AlCu intermetallic (Pmmn), +2.4% (010) biaxial strain; PET-MAD-S 1.6 (machine-learned potential) (remark: without LO-TO splitting); highest phonon wavenumber at q = 0 (without LO–TO splitting) 324 cm^-1
4H-germanium, +2.4% (0001) biaxial strain; PET-OMat-S (machine-learned potential) (remark: without LO-TO splitting); highest phonon wavenumber at q = 0 (without LO–TO splitting) 268 cm^-1; vs observed: unstrained Ge (diamond, Fd-3m): highest zone-centre phonon = 300.7 cm⁻¹ (single crystal, 298 K, Raman scattering)
ZnGeN2 (P3m1); GGA-PBE (remark: without LO-TO splitting); highest phonon wavenumber at q = 0 (without LO–TO splitting) 744 cm^-1; vs observed: ZnGeN2 (Pna21): highest zone-centre phonon = 785.9 cm⁻¹ (single crystal, polarized micro-Raman)
SnSiO4 (Cmmm), -1.5% (001) biaxial strain; GGA-PBE (remark: without LO-TO splitting); highest phonon wavenumber at q = 0 (without LO–TO splitting) 832 cm^-1
GaAlN2 (P3m1); GGA-PBE (remark: without LO-TO splitting); highest phonon wavenumber at q = 0 (without LO–TO splitting) 752 cm^-1
hafnium(IV) silicate (F-43m), -2.4% (001) biaxial strain; GGA-PBE (remark: without LO-TO splitting); highest phonon wavenumber at q = 0 (without LO–TO splitting) 1072 cm^-1; vs observed: unstrained HfSiO4 (I41/amd): highest zone-centre phonon = 1022 cm⁻¹ (powder, Raman spectroscopy)
zirconium titanium sulfide ZrTiS4 (P-3m1), +1.2% (0001) biaxial strain; PBE+D3(BJ) (remark: without LO-TO splitting); highest phonon wavenumber at q = 0 (without LO–TO splitting) 358 cm^-1
Ba2OBr2 (Ibam), in the unit cell of Ba2OI2; r²SCAN (remark: without LO-TO splitting); highest phonon wavenumber at q = 0 (without LO–TO splitting) 379 cm^-1
AlBN2 (P3m1), +2.4% axial strain in the [0001] direction; GGA-PBE (remark: without LO-TO splitting); highest phonon wavenumber at q = 0 (without LO–TO splitting) 965 cm^-1
Cd4S2SeTe (P3m1); GGA-PBE (remark: without LO-TO splitting); highest phonon wavenumber at q = 0 (without LO–TO splitting) 271 cm^-1
tetragonal tin(II) oxide, +0.8% axial strain in the [001] direction; LDA (remark: without LO-TO splitting); highest phonon wavenumber at q = 0 (without LO–TO splitting) 472 cm^-1
barium calcium phosphide BaCa2P2 (Cmc21); MACE-MPA-0 (machine-learned potential) (remark: without LO-TO splitting); highest phonon wavenumber at q = 0 (without LO–TO splitting) 279 cm^-1